Calculated properties

alpha-Li<sub>3</sub>BN<sub>2</sub>; the RPA on the volume (on PBEsol's orbitals); RPA equilibrium volume 9.32 Å³ per atom [experiment: volume = 9.45 Å³/atom (diffraction)]
brizziite (NaSbO<sub>3</sub>); the RPA on the volume (on PBEsol's orbitals); RPA equilibrium volume 12.98 Å³ per atom [experiment: volume = 12.92 Å³/atom (diffraction)]
Cs<sub>2</sub>Ra<sub>2</sub>SbBr<sub>3</sub> (R-3m); the RPA on the volume (on PBEsol's orbitals); RPA equilibrium volume 46.06 Å³ per atom
Fr2CsTe2 (R-3m); the RPA on the volume (on PBEsol's orbitals); RPA equilibrium volume 52.79 Å³ per atom
griceite (LiF); the RPA on the volume (on PBEsol's orbitals); RPA equilibrium volume 8.01 Å³ per atom [experiment: volume = 8.17 Å³/atom (diffraction)]
ZnBe<sub>2</sub>MoN<sub>4</sub> (I-4); the RPA on the volume (on PBEsol's orbitals); RPA equilibrium volume 9.90 Å³ per atom
LiNbN<sub>2</sub> (R-3m); the RPA on the volume (on PBEsol's orbitals); RPA equilibrium volume 10.35 Å³ per atom
TlCl (Pm-3m); the RPA on the volume (on PBEsol's orbitals); RPA equilibrium volume 27.95 Å³ per atom [experiment: volume = 29.68 Å³/atom (diffraction)]
SrHgCdF<sub>6</sub> (P-6); the RPA on the volume (on PBEsol's orbitals); RPA equilibrium volume 12.92 Å³ per atom
anticotunnite Li<sub>2</sub>S; the RPA on the volume (on PBEsol's orbitals); RPA equilibrium volume 14.20 Å³ per atom [experiment: Li2S (Fm-3m): volume = 15.62 Å³/atom (diffraction)]
LiBO2 (I-42d); the RPA on the volume (on PBEsol's orbitals); RPA equilibrium volume 7.15 Å³ per atom [experiment: LiBO2 (P21/c): volume = 9.26 Å³/atom (diffraction)]
Mg<sub>2</sub>NCl (P3m1); the RPA on the volume (on PBEsol's orbitals); RPA equilibrium volume 14.20 Å³ per atom
fluorite-type SrF<sub>2</sub>; the RPA on the volume (on PBEsol's orbitals); RPA equilibrium volume 16.17 Å³ per atom [experiment: volume = 16.26 Å³/atom (diffraction)]
LiAuO<sub>2</sub> (I4<sub>1</sub>22); the RPA on the volume (on PBEsol's orbitals); RPA equilibrium volume 11.82 Å³ per atom
FrPbI3 (Cmcm); the RPA on the volume (on PBEsol's orbitals); RPA equilibrium volume 45.59 Å³ per atom
RbICl2 (R-3m); the RPA on the volume (on PBEsol's orbitals); RPA equilibrium volume 32.56 Å³ per atom
Na<sub>3</sub>LiGe<sub>2</sub>O<sub>6</sub> (C2/m); the RPA on the volume (on PBEsol's orbitals); RPA equilibrium volume 9.86 Å³ per atom
RaIn<sub>2</sub>Po<sub>4</sub> (P4/nbm); the RPA on the volume (on PBEsol's orbitals); RPA equilibrium volume 40.83 Å³ per atom
Rb3TlF6 (I4/mmm); the RPA on the volume (on PBEsol's orbitals); RPA equilibrium volume 22.82 Å³ per atom [experiment: volume = 20.11 Å³/atom (diffraction)]
Na<sub>4</sub>SiO<sub>4</sub> (P-1); the RPA on the volume (on PBEsol's orbitals); RPA equilibrium volume 12.79 Å³ per atom [experiment: volume = 12.71 Å³/atom (diffraction)]
NaScTi<sub>2</sub>O<sub>6</sub> (P2<sub>1</sub>/m); the RPA on the volume (on PBEsol's orbitals); RPA equilibrium volume 10.42 Å³ per atom
CsRbAt2 (I41/amd); the RPA on the volume (on PBEsol's orbitals); RPA equilibrium volume 55.93 Å³ per atom
ilmenite-type NaNbO3 (R-3); the RPA on the volume (on PBEsol's orbitals); RPA equilibrium volume 12.81 Å³ per atom [experiment: volume = 12.83 Å³/atom (diffraction)]
Na<sub>3</sub>PO<sub>4</sub> (P-42<sub>1</sub>c); the RPA on the volume (on PBEsol's orbitals); RPA equilibrium volume 12.11 Å³ per atom
Ba<sub>2</sub>NBr (R-3m); the RPA on the volume (on PBEsol's orbitals); RPA equilibrium volume 29.02 Å³ per atom
Cs<sub>2</sub>IBr<sub>5</sub> (R-3m); the RPA on the volume (on PBEsol's orbitals); RPA equilibrium volume 37.31 Å³ per atom
B<sub>2</sub>AsP (I-42d); the RPA on the volume (on PBEsol's orbitals); RPA equilibrium volume 12.70 Å³ per atom
K<sub>2</sub>LiBO<sub>3</sub> (C2); the RPA on the volume (on PBEsol's orbitals); RPA equilibrium volume 13.59 Å³ per atom [experiment: volume = 13.66 Å³/atom (diffraction)]
NaLaNb2O7 (I-4m2); the RPA on the volume (on PBEsol's orbitals); RPA equilibrium volume 14.69 Å³ per atom
NaLu<sub>2</sub>AuO<sub>4</sub> (R-3m); the RPA on the volume (on PBE's orbitals); RPA equilibrium volume 14.95 Å³ per atom
Ca<sub>3</sub>InN<sub>3</sub> (P6<sub>3</sub>/m); the RPA on the volume (on PBEsol's orbitals); RPA equilibrium volume 17.35 Å³ per atom
CsLaTe<sub>2</sub> (R-3m); the RPA on the volume (on PBEsol's orbitals); RPA equilibrium volume 42.53 Å³ per atom